Calculated properties

According to MACE-MPA-0 (machine-learned potential), ordered Ga0.25Sc0.25Al0.5N [Cm, #8] has a formation energy of -1.06 eV/atom.
According to GGA-PBEsol, HgGaS2 [I4/mcm] (on the lattice of InGaS2) has a lowest optical phonon at the zone centre (negative if imaginary) of -167.1 cm⁻¹.
When MgSiAs2 (I-42d) is measured, the band gap is 1.83 eV. According to DD-r²SCANH, chalcopyrite magnesium silicon arsenide has a calculated smallest direct gap of 1.954 eV.
At the HSE level, ordered GaAs0.25P0.25Sb0.5 [I-4, #82] (+0.5% uniaxial strain along [100]) shows a lowest optical phonon at the zone centre (negative if imaginary) of 72.03 cm⁻¹.
According to HSE06+D3(BJ), As1 Cl1 S1 [P3m1, #156] has a volume of 21.4 Å³/atom.
According to MACE-MPA-0 (machine-learned potential), Au1 C4 Cu1 Rb2 [Pmmm, #47] (at 1.5 GPa) has a lowest optical phonon at the zone centre (negative if imaginary) of 32.26 cm⁻¹.
According to r²SCAN+rVV10, Cd1 Pb3 S5 Sn1 [R3m, #160] has a hole mass (harmonic mean over directions) of 0.258 m_e.
Experiment gives Ba3 In2 O6 (I4/mmm) a = 4.192, c = 21.689 Å (diffraction). According to HSE, Ba3 In2 O6 [I4/mmm, #139] has a lattice constant a of 4.193 Å, a lattice constant c of 21.63 Å, a density of 6.441 g/cm³, a mean distance to the nearest neighbour of 2.247 Å, a shortest distance from Ba to its first shell of neighbours of 2.557 Å and a longest distance from Ba to its first shell of neighbours of 2.774 Å.
At the r²SCAN level, ordered Mg0.25Cd0.25Hg0.25Zn0.25S [Pm, #6] shows a volume of 23.3 Å³/atom.
At the MACE-MPA-0 (machine-learned potential) level, Al2 Co2 Ga1 Si1 [Imma, #74] shows a bulk modulus of 118 GPa.
At the GGA-PBEsol level, As4 Ti3 V1 Zr4 [C2/m, #12] shows a volume of 16.9 Å³/atom.
At the HSE level, V2SSeTe2 [P3m1] shows a density of states within about 0.2 eV of the Fermi level of 0.321 states/eV per atom, a spin polarisation near the Fermi level of 48.78 % and a largest spin moment on one atom of 1.722 μB.
According to PET-OMat-S (machine-learned potential), kesterite Cu2MnGeS4 has an elastic Debye temperature of 325.6 K.
At the PET-OMat-S (machine-learned potential) level, Cu1 Ir3 [Cmmm, #65] shows a volume of 14.1 Å³/atom.
At the HSE06+D3(BJ) level, Sb1 Sc3 Se2 Te4 [R3m, #160] shows a mean electron effective mass of 0.57 m_e.
At the mTASK level, Al1 Cd2 Na1 S1 Se3 [Cm, #8] (remark: doubtful) shows a hole mass (harmonic mean over directions) of 0.814 m_e.